formula & space group & case & theory & volume [Å³/atom] & experiment \\
\hline
Nb2TiCN2 & P-6m2, hexagonal & - & PET-OMat-S (machine-learned potential) & 10.9 & - \\
Ti2CS & P63/mmc & - & PET-OMAD-S (machine-learned potential) & 12.1 & volume 12.49 Å³/atom (diffraction) \\
LiInO & P4/mmm, tetragonal & at 5 GPa & PW91 & 13.0 & - \\
CdLa2Ge & Amm2, orthorhombic & - & PBE & 29.5 & - \\